Al₂CTe (R3m) was studied in DFT-PBEsol, where its c44 equals 18.96 GPa.

Within DFT (LDA), F substituting for O in NaNO2 (Imm2) (1 in 16) (remark: doubtful) is found to have a theoretical max. energy gap near EF of 1.249 eV. When undoped NaNO2 (Imm2) is measured, the optical gap is 3.22 eV (77 K, optical absorption onset).

The (11-20) surface plane of CuPt-ordered Ga₀.₅Al₀.₅As (8.0 Å thick film) was studied in DFT-PBEsol, where its E_vac − E_CBM equals 4.21 eV.

Within DFT-PBE, the (100) surface plane of ordered Zr₀.₅Ti₀.₅O₂ (I-4m2) (5.9 Å thick film) is found to have an ionization potential (IP) of 6.63 eV.

Within PW91, ordered Na₀.₅Li₀.₅Ta₀.₅Nb₀.₅O₃ (R3) is found to have a ΔEf of -2.77 eV atom⁻¹.

The (110) surface plane of RuIrGaAl (P4mm) (4.2 Å thick film) was studied in MS2 (remark: doubtful: it includes the strain energy of another functional's geometry), where its γ_surf equals 2.47 J/m^2.

Within DFT-PBEsol, the (110) surface plane of RuNiAl₂ (P4/mmm) (6.3 Å thick film) is found to have a work function Φ of 4.87 eV.

The (110) surface of NiSi2 (Fm-3m) (3.8 Å film) was studied in DFT-PBE, where its γ_surf equals 1.20 J/m^2.

An atomically thin sheet of CrSiTe₃ (R-3) (1-layer) was studied in DFT (LDA), where its total magnetic moment per atom equals 0.60 μB/atom.

Sn₃Si₅GeC₉ (P31m) was studied in PBE+SOC (remark: doubtful: it includes the strain energy of another functional's geometry), where its ΔEf equals 0.29 eV atom⁻¹.

Within HSE06@PBE, the (11-20) surface plane of ordered In₀.₅Ga₀.₅N (P3m1) (8.4 Å thick film) is found to have a theoretical band gap of 1.71 eV. As measured, In0.5Ga0.5N (alloy, wurtzite, P63mc) has a band gap of 1.75 eV (film, 295 K, optical absorption).

Within DFT-PBEsol, the (110) surface of TiWCr2C2 (P4mm) (4.3 Å film) (remark: doubtful) is found to have a work function Φ of 4.43 eV.

Within DFT-r2SCAN, Ru2Ir5Co5 (P3m1) is found to have an electronic DOS in a window of about ±0.4 eV centered on the Fermi energy of 0.971 states/eV per atom, a spin polarization near the Fermi level of -5.72 % and a maximum local spin moment of 2.056 μ_B.

Within HSE03, ScInN2 (P2/m) is found to have a theoretical max. energy gap near EF of 2.517 eV and a theoretical HOMO-LUMO energy gap ΔEHL of 2.517 eV.

Within DFT-PBEsol, a sheet of Al3BN4 is found to have an ionization potential (IP) of 5.44 eV.

Within DFT-HSE06, a neutral iodine monovacancy (VI) in a sheet of MgI₂ (supercell of 36 atoms) is found to have an E_vac − E_CBM of 3.07 eV.